As measured, AuBr (P42/ncm) has a = 4.296, c = 12.146 Å (diffraction). As measured, AuBr (phase not stated) has a density of 7.9 g/cm³. Calculations on AuBr (P42/ncm) with PBE+D3(BJ) yield a cell length a of 4.206 Å, a c lattice constant of 12.34 Å, a density of 8.423 g/cc, an average nearest-neighbor distance ⟨dNN⟩ of 2.485 Å, a shortest center-to-vertex distance in the Au coordination polyhedron of 2.485 Å and a maximum first-shell Au–neighbour separation r_max of 2.485 Å. Calculations on AlVAs₂I₂ (Cm, no. 8) (ε_[010] = -3%, uniaxial) with PBE+D3(BJ) yield a cell length a of 14.96 Å, a unit cell dimension b of 3.581 Å, a c lattice constant of 6.044 Å, a density of 5.266 g/cc, an average nearest-neighbor distance ⟨dNN⟩ of 2.561 Å and a shortest center-to-vertex distance in the As coordination polyhedron of 2.437 Å. Calculations on AlBP₂ (C2/m, no. 12) with rev-vdW-DF2 yield a cell length a of 10.80 Å, a unit cell dimension b of 3.264 Å, a c lattice constant of 7.233 Å, a density of 2.833 g/cc, an average nearest-neighbor distance ⟨dNN⟩ of 2.003 Å and a ∠(a, c) of the conventional cell of 113.5 deg. With PBEsol, we obtain for a sheet of Nb2W2S4Te3Se a cell length a of 6.755 Å, a unit cell dimension b of 11.72 Å, an average nearest-neighbor distance ⟨dNN⟩ of 2.501 Å and a z_max − z_min of the atomic positions of 3.425 Å.